First-principles data

LDA run on Ca2AuO2Br (R-3m) (remark: doubtful) finished: direction-averaged hole mass mh (harmonic mean) = 6.589 m0
WC run on LiNaAlGaS4 (I-4) finished: formation energy from the elements = -1.16 eV per atom
r²SCAN run on Ga2Al3P5 (R3m), at 2 GPa finished: dilatation ΔV/V = -2.117 %
PET-OMAD-S (machine-learned potential) run on In2Ga3As2Sb3 (R3m) finished: B0 = 48 GPa
r²SCAN run on InGa2PAs2 (I-4m2) finished: lowest optical phonon frequency at Γ (imaginary shown as negative) = 60.83 cm-1, average lattice thermal conductivity at 300 K = 20.00 W m⁻¹ K⁻¹, κ_lat ⊥ c at 300 K = 21.54 W m⁻¹ K⁻¹, mean phonon thermal conductivity κph at 300 K, excluding phonon-isotope scattering = 20.18 W m⁻¹ K⁻¹
EAM (force field) run on columbium (Fddd) finished: volume = 18.3 Å^3/atom; vs measured: Nb (Im-3m): volume 17.98 Å³/atom (diffraction)
r²SCAN run on Sn2GeSi5 (P-42m), uniaxial strain ∥ [110]: +4.5%, transverse dimensions constant finished: ΔE vs. the undeformed cell = 20.67 meV per atom, uniaxial stress (+ tensile, − compressive) = 5.957 GPa
DD-r2SCANH run on lanthanum lutetium oxide (P-6m2) finished: computed direct band gap = 4.850 eV; vs measured: LaLuO3 (Pnma): optical gap 5.6 eV (at an unstated temperature, on a single crystal)
GGA-PBEsol run on Ni5Ag (Cmmm) finished: total magnetic moment per atom = 0.46 μB/atom
HSE run on ScHf3Ta2 (P-62m) (remark: doubtful: it includes the strain energy of another functional's geometry) finished: formation energy from the elements = 0.15 eV per atom
r²SCAN run on Pb3Sn2SeTe4 (R-3m), (11-20) in-plane biaxial strain of +0.8% finished: lowest optical phonon frequency at Γ (imaginary shown as negative) = -36.02 cm-1
HSE06+D3(BJ) run on AsF4 (P1), at 3 GPa finished: computed direct band gap = 7.089 eV
LDA run on BaPbSO6 (P312), at the lattice parameters of RaPbSO6 finished: computed direct band gap = 1.586 eV
HSE run on Cd3Be3S5Te (P3m1) (remark: doubtful: it includes the strain energy of another functional's geometry) finished: formation energy from the elements = -0.68 eV per atom
GGA-PBEsol run on V3Al (P4/mmm) finished: volume = 13.5 Å^3/atom
LDA+U+SOC run on Cd3Mn2SeTe4 (I-4m2) (remark: not the ground state) finished: highest spin magnetic moment among all atomic sites = 4.533 μ_B, magnitude of the largest atomic orbital magnetic moment = 0.010 μ_B